Computed values

Measurements on MnWO4 (P2/c) find a volume of 11.53 Å³/atom (diffraction). At the HSE06 level, MnWO4 in P-1 (remark: not the ground state) shows an atomic volume of 12 Å3/atom.

At the BLYP level, V3Mo in Cmcm shows a density of states N(E) averaged over approximately E_F ± 0.2 eV of 1.373 states/eV per atom.

At the WC level, GaCu2Zr in Fm-3m, #225 shows a density of states N(E) averaged over approximately E_F ± 0.2 eV of 0.299 states/eV per atom and an average Fermi velocity of 7.433 10⁵ m/s.

According to PET-MAD-S 1.6 (machine-learned potential), ordered Sn1.5Ge0.5C in I-4m2, #119 has an atomic volume of 20 Å3/atom.

According to HSE12, L12 SnNi3 in Pm-3m, #221 ((001)-plane biaxial strain: +3%, cell clamped out of plane) has a density of states N(E) averaged over approximately E_F ± 0.2 eV of 0.284 states/eV per atom, an average Fermi velocity of 2.930 10⁵ m/s, an E_strained − E_unstrained of 25.72 meV per atom and a mean in-plane stress (negative in compression) of 10.31 GPa.

According to optB88-vdW, WTaSe2Te2 in P-6m2, #187 has a calculated band gap of 0.0 eV.

According to LDA (VWN), Sn2NiAuPd in P3m1, #156 has a density of states N(E) averaged over approximately E_F ± 0.2 eV of 0.417 states/eV per atom.

At the MACE-MPA-0 (machine-learned potential) level, CdLiNaO2 in C2/m, #12 (biaxially strained by +2.25% in the (001) plane) shows a softest optical mode frequency at q = 0 (negative if unstable) of 54.22 cm^-1.

At the r²SCAN+SOC level, Pd5YTe in P4/mmm, #123 shows an atomic volume of 18 Å3/atom.

According to HSE06, GaNb4Si in I422, #97 has a density of states N(E) averaged over approximately E_F ± 0.2 eV of 0.510 states/eV per atom.

According to PET-MAD-S 1.6 (machine-learned potential), Ca2Zn5O7 in R3m has a softest optical mode frequency at q = 0 (negative if unstable) of -32.08 cm^-1.

According to r²SCAN, WVCN in Pm, #6 has a density of states N(E) averaged over approximately E_F ± 0.2 eV of 0.108 states/eV per atom.